DFT results

1. CaLa2P, (11-20) film, slab thickness of about 8 Å, surface indexed in the ordered cell: HSE06 calculated electronic band gap 0.00 eV
2. V6WSi [Pm-3]: PBEsol density of states N(E) averaged over approximately E_F ± 0.4 eV 0.939 states/eV per atom
3. Hf2Ta4Si3Ge [Amm2]: AM05 (remark: doubtful: it includes the strain energy of another functional's geometry) E_form -0.68 eV atom⁻¹
4. rhombohedral PtSe2 [No. 166], sheet, 1 monolayer: HSE06 calculated electronic band gap 1.93 eV [experiment: PtSe2 (layered 1T, P-3m1): band gap = 0.6 eV (few layers, 2 layers, scanning tunneling spectroscopy)]
5. (11-20)-oriented hexagonal Sc4InGeC2 surface [No. 187], slab thickness = 4.9 Å: LDA WF 3.40 eV
6. wolframite InTaO4 [P2/c], Zn substituting for In, 25% Zn: PBEsol total spin magnetic moment of the cell 1 μ_B, maximum local spin moment 0.102 μ_B
7. (001)-oriented α-Sr2CrO4 surface [No. 139], slab thickness = 18.8 Å: r2SCAN total magnetic moment per atom 0.29 μ_B/atom
8. Hf2TiVN4 [R-3m], (11-20) surface, 4.6 Å film: r2SCAN surface energy per unit area 2.91 J/m2
9. stannite Cu2ZnGeS4, tungsten incorporated on the copper sublattice, 1 out of 8: r2SCAN length of lattice vector a 5.331 Å, cell parameter along the c axis 10.73 Å, mean dopant-site bond length (CN = 4) 2.282 Å, per-atom volume change ΔV/V_0 2.953 %
10. monoclinic Zr2TiPdTe8 [No. 6]: r2SCAN (remark: doubtful: it includes the strain energy of another functional's geometry) E_form -0.78 eV atom⁻¹
11. Cu2ZnSiS3Te [Cm], (010) surface, 3.8 Å film: LDA (remark: doubtful: it includes the strain energy of another functional's geometry) surface energy per unit area 0.70 J/m2
12. (111)-oriented cubic Rh3Ni surface [No. 221], slab thickness = 4.3 Å: LDA (remark: doubtful) density of states N(E) averaged over approximately E_F ± 0.2 eV 2.003 states/eV per atom
13. rhombohedral Pt2Au2Mg3Ag [No. 166]: MACE-MPA-0 (machine-learned potential) elastic-constant Debye temperature T_D 190.6 K
14. hexagonal ScTe [No. 194], nitrogen incorporated on the tellurium sublattice (site 2 of 2), 1 out of 16: mTASK density of states N(E) averaged over approximately E_F ± 0.4 eV 0.511 states/eV per atom
15. (11-20)-oriented trigonal InAlPSb surface [No. 156], slab thickness = 10.6 Å: PBEsol+D3(BJ) CBM depth below vacuum 3.82 eV
16. (100)-oriented tetragonal Ba2CrO3F surface [No. 129], slab thickness = 9.8 Å: WC CBM depth below vacuum 1.26 eV